Computed values

| formula | space group | method | remark | result | measured |
|---|---|---|---|---|---|
| gallium oxychloride (GaOCl) | No. 59 | r2SCAN+rVV10 | - | volume 15.9 Å³/atom | - |
| GaSe grown at 600 °C (anion share 0) with Be at a doping level of 10^15.3 cm⁻³ | - | r2SCAN | - | log10 p (cm^-3) 15.16; acceptor ionisation energy 0.178 eV; log10 of the number of compensating elementary charges per cm³ 14.24; log₁₀ solid solubility (cm⁻³) 17.08; thermodynamic supersaturation -0.450 eV | - |
| Cs2Pt3AgTl4 | No. 191 | DFT-r2SCAN | - | calculated band gap 0.00 eV | - |
| ReRhPd2Pt | P-3m1 | DFT-r2SCAN | the magnetic order is undecided | magnetic moment per atom 0.08 μ_B/atom | - |
| proustite (silver thioarsenite) | - | r2SCAN+rVV10 | - | calculated band gap 1.19 eV | band gap = 1.85 eV (proustite, powder, diffuse reflectance spectroscopy) |
| magnesium metasilicate (MgSiO3) | No. 2 | DFT-r2SCAN | - | volume 10.8 Å³/atom | MgSiO3 (Pbca): volume = 10.41 Å³/atom (diffraction) |
| Si: silicon with 3 B added and 2 Si removed, in charge state −1, structure 9ba1fc | - | PBEsol | - | relative energy (starting structure = 0) -1.05 eV | - |
| Nb3Rh17(0001) surface | No. 166 | DFT-PBE | - | E_surf 1.78 J m-2 | - |